First-principles data

r2SCAN+D4 gives the (11-20) surface of CaIn2P2 (space group P63/mmc) (8.0 Å film) a calculated band gap Eg of 0.5 eV. GGA-PBE predicts that Rh (space group Fm-3m) has a length of lattice vector a of 3.830 Å, a density of 12.17 g/cm³, a mean nearest-neighbor separation of 2.708 Å and a smallest interatomic separation of 2.708 Å. As measured, it has a = 3.804 Å (cF4) and a density of 12.45 g/cm³ (300 K). PET-OMat-S (machine-learned potential) gives Hf2TiZr3N4 (space group Cm) a cell volume per atom of 14 A^3/atom. GGA-PBEsol predicts that a (100) slab of InGa2P2As (space group Imm2) (thickness t = 8.1 Å) has an ionization energy of 5.2 eV. DFT-LDA predicts that a (11-20) slab of MnBi (space group P63/mmc) (thickness t = 8.3 Å) has a net magnetization of 1.6 μ_B/atom. HSE03 predicts that Sb2Se2Te (space group R3m) (remark: doubtful: the step to a band edge, which was taken from another method's bands, may not hold here) has a calculated band gap Eg of 0.2 eV. MACE-MPA-0 (machine-learned potential) predicts that SnGe2Si3N8 (space group Pm) has a bulk modulus B0 of 147 GPa. PBEsol+D3(BJ) gives Cd4Te3S (space group P-43m) a shear sound speed (polycrystalline) of 1.384 km s⁻¹ and a θD from elastic constants of 148.3 K. HSEsol gives a sheet of InS (space group P-6m2) (3 layers) an electron affinity χ of 4.6 eV. PBE+D3(BJ) gives a sheet of Sb2Te3 (space group R-3m) (1 ML) a mean nearest-neighbor separation of 3.016 Å, a vertical height h between the lowest and highest atoms of 7.395 Å and a length of lattice vector a of 4.226 Å. GGA-PBE predicts that Ga substituting for Sn (site 1 of 2) in MgZnSn4O10 (space group Amm2) (1 in 12) has a largest on-site spin moment of 0.117 μ_B. r²SCAN predicts that a (010) slab of HfWO4 (space group Cmmm) (thickness t = 13.9 Å) has a mean nearest-neighbor separation of 1.995 Å, a slab thickness d between the centres of the outermost atoms of 13.04 Å and a smallest interatomic separation of 1.878 Å. GGA-PBEsol gives TaNbAl6 (space group C2/m) a length of lattice vector a of 9.361 Å, a unit-cell parameter b of 3.829 Å and a lattice parameter c of 7.662 Å. r²SCAN gives thorite (ThSiO4) (remark: doubtful) a CBM effective mass of 1.49 m_0. GGA-PBE gives the (111) surface of Ni3Ga (space group Pm-3m) (6.2 Å film) a D(E) averaged from about 0.2 eV below to about 0.2 eV above EF of 1.081 states/eV per atom, a spin polarization near EF of -49.57 % and a largest on-site spin moment of 0.348 μ_B. GGA-PBEsol gives a sheet of Sn3S2Te3Se (remark: doubtful: the cell and its end members may not have kept one structure) a mixing energy relative to isostructural Sn3S2Se4 and Sn3S2Te4 sheets of -4.541 meV per atom. r²SCAN predicts that a neutral N monovacancy (V_{N}) (site 6 of 6) in ZnAl6SiN8 (space group Pm) (simulation box of 32 atoms) has a total spin magnetic moment of the cell of 1 μ_B and a largest on-site spin moment of 0.083 μ_B. HSE gives Mg2Cd2S2TeSe (space group Pm) (remark: doubtful: it includes the strain energy of another functional's geometry) a mixing enthalpy with respect to Pm Cd4S2TeSe and Pm Mg4S2TeSe of 0.642 meV per atom. GGA-PBE gives a neutral Ga-on-P antisite defect (Ga_{P}) (next to 3 Ga and 1 In) in InGaP2 (space group Pmn21) (32-atom supercell at -2.25% (001) epitaxial strain) a calculated width of the largest electronic gap close to EF of 0.302 eV and a calculated HOMO-LUMO energy gap ΔEHL of 0.000 eV. Experiment gives undoped InGaP2 (alloy, F-43m) a band gap of 1.9 eV (295 K). PET-OMAD-S+D3(BJ) (machine-learned potential) gives Ga4Al2P3N3 (space group C222) a GH of 65.11 GPa, an E_VRH of 166.6 GPa, an ω_max(Γ) of the simulation cell of 616.3 1/cm, a mixing enthalpy with respect to I-4m2 Ga2AlN3 and I-4m2 Ga2AlP3 of 151.1 meV per atom, a Poisson's ratio (Hill) of 0.279 and a calculated Vickers hardness (empirical relation) of 9.832 GPa. GGA-PBEsol predicts that a Ga atom occupying a Zn lattice site (Ga_{Zn}) in Y2PtZn (space group P4/mmm) (10% Ga-doped) has a D(E) averaged from about 0.4 eV below to about 0.4 eV above EF of 0.597 states/eV per atom. r²SCAN gives a N atom occupying an O lattice site (N_{O}) (2-fold site) in CrZrO3 (space group Pnma) (4.17% N-doped) (remark: not the ground state) a total spin magnetic moment of the cell of 31 μ_B and a largest on-site spin moment of 3.656 μ_B. GGA-PBEsol predicts that a (11-20) slab of Al3As2Sb (space group P3m1) (thickness t = 4.1 Å) has an ionization energy of 5.5 eV. DFT-LDA predicts that a Pb atom occupying an Al lattice site (Pb_{Al}) in InAlN2 (space group R3m) (1 of 7 replaced) (remark: doubtful) has a total spin magnetic moment of the cell of 0.926 μ_B. GGA-PBEsol gives Sn substituting for Bi (site 1 of 2) in Rh3Bi2S2 (space group C2/m) (25% Sn) (remark: doubtful) a lattice parameter c of 7.914 Å. PET-OMAD-S (machine-learned potential) gives a neutral Ge monovacancy (V_{Ge}) (next to 4 Si) in Ge2Si (space group F222) (-1% biaxial strain in the (110) plane (cubic {100}), 30-atom supercell, Si-rich conditions) a formation enthalpy of 2.9 eV. GGA-PBEsol predicts that a (11-20) slab of GaAlN2 (space group R-3m) (thickness t = 8.8 Å) has an electron affinity χ of 4.3 eV. GGA-PBE gives a (0001) slab of LiMg2 (space group P63/mmc) (thickness t = 15.1 Å) a vacuum work function of 3.8 eV. PET-MAD-S 1.6+D3(BJ) (machine-learned potential) predicts that a sheet of MoAsF (space group R3m) (1 layer) has a formation energy of -0.9 eV atom⁻¹. GGA-PBE gives Mg3ZnCd2S3Se3 (space group P31m) a calculated band gap Eg of 1.6 eV. r²SCAN predicts that a (0001) slab of Zr3N2 (space group R-3c) (thickness t = 5.2 Å) (remark: doubtful: it includes the strain energy of another functional's geometry) has a γ_surf of 2.6 J/m^2. GGA-PBEsol gives the (100) surface of TiVO4 (space group Cmmm) (12.8 Å film) (remark: doubtful: it includes the strain energy of another functional's geometry) a γ_surf of 0.5 J/m^2.